At the DFT (r2SCAN) level, zinc blende BeTe (on the r2SCAN+D4 structure) (remark: of the electrons alone, at long wavelengths) shows a refractive index of 2.63 and a birefringence of 0.000. In experiments on it, the refractive index is 2.65 (at 589 nm).
At the PBE+D3 level, BaHgSe₂ (Pmc2₁) shows a lattice constant a of 4.362 Å, a lattice constant b of 14.882 Å and a lattice constant c of 7.584 Å. Measurements on it find a = 4.358, b = 14.881, c = 7.59 Å (153 K, diffraction, on the paper's own axes).
At the rev-vdW-DF2 level, Cs-I shows a magnetic moment of 0.00 μB/atom.
At the DFT (r2SCAN) level, B2 YMg shows a cohesive energy of 3.03 eV per atom.
According to r²SCAN0, Pd₃P₂S₈ (P-3m1) has a formation energy of -0.49 eV/atom.
According to HSE06 with spin-orbit coupling, rock salt KBr (on the r2SCAN+rVV10 structure) has a calculated least direct gap of 5.51 eV. Experimentally, KBr (Fm-3m) has a band gap of 7.4 eV.
According to PBE+D3, 1T-VSe2 (P-3m1) (remark: in its own antiferromagnetic order) has a magnetic moment of 0.00 μB/atom.
According to DFT-PBEsol, CdO (Fm-3m) has a longitudinal speed of sound of 5.05 km/s, a transverse speed of sound of 2.43 km/s and a Debye temperature of 346 K. In the lab, it shows a Debye temperature of 415 K (cubic).
According to LAK, CeNi₂Al₃ (P6/mmm) has a lattice constant a of 5.343 Å and a lattice constant c of 4.082 Å. Experiment gives CeNi2Al3 (P6/mmm) a = 5.28, c = 4.04 Å (CaCu5 type superstructure).
At the RPBE level, B2 ScAg (Pm-3m) shows a formation energy of -0.27 eV/atom. In experiments on it, the formation enthalpy is -52.5 kJ/mol.
According to r²SCANh, rutile SnO₂ (P4₂/mnm) (on the r2SCAN structure) has a calculated band gap of 2.65 eV. When it is measured, the band gap is 3.6 eV (300 K, optical).
At the HSEsol level, Ba₄B₁₁O₂₀F (Cmc2₁) shows a volume of 11.9 Å³/atom. In experiments on it, the volume is 12.04 Å³/atom (296 K, diffraction).